{"formula": "AgVO3", "sg": "R-3", "experiment": "AgVO3 (C2/c): volume 14.08 Å³/atom (diffraction)", "xc": "SCAN", "volume per atom [Å3/atom]": 11.8}